First-principles data

| Crystal | Symmetry | System | Theory | Remark | Magnetic moment [μB/atom] | experiment |
|---|---|---|---|---|---|---|
| N2 Te1 U2 | I4/mmm, no. 139 | +5.4% shear deformation between [100] and [001] | BEEF-vdW | - | 0.80 | - |
| Fe2Pt6CuAg | Cm | - | GGA-PBEsol | - | 0.77 | - |
| Fe1 Hf1 Pd6 | P4/mmm, no. 123 | biaxially strained by -2.4% in the (001) plane | DFT-LDA | - | 0.53 | - |
| Fe2 Mn6 Pd1 | C2/m, no. 12 | biaxially strained by +0.8% in the (001) plane | r²SCAN | not the ground state; doubtful | 0.27 | - |
| Co1 Ga1 Ni1 Pt1 | P4/nmm, no. 129 | - | GGA-PBEsol | - | 0.43 | - |
| triiron tetraselenide | Fd-3m, no. 227 | - | GGA-PBEsol | not the ground state | 0.53 | Fe3Se4 (C2/m): saturation moment per atom 0.1671 μB (powder, experimental value quoted from Tewari 2020) |
| La6GdSe8 | Fm-3m | - | PBEsol+U | - | 0.49 | - |
| Co1 Mn1 Si2 Zr1 | I-4m2, no. 119 | - | GGA-PBEsol | - | 0.34 | - |
| Fe3As | Pm-3n | - | DFT-LDA | - | 1.69 | - |
| As2 Cr1 Pt3 | Ibam, no. 72 | - | GGA-PBEsol | not the ground state | 0.32 | - |
| Mn1 S3 Se3 Sn2 | Cm, no. 8 | biaxially strained by +1% in the (001) plane | DFT-LDA | - | 0.33 | - |
| manganese monosulfide | P4_2/mnm, no. 136 | external pressure of 2.5 GPa | r²SCAN | - | 0.00 | - |
| Re1 Se4 Sn1 | C2/m, no. 12 | - | r²SCAN+rVV10 | - | 0.41 | - |
| Ni3 Pt5 | I-4m2, no. 119 | - | r²SCAN | - | 0.58 | - |
| Ag1 Al4 Co2 | R-3m, no. 166 | in the ferromagnetic phase | r²SCAN | - | 0.25 | - |
| C2 Cr3 Hf4 N5 | R3m, no. 160 | - | r²SCAN | - | 0.56 | - |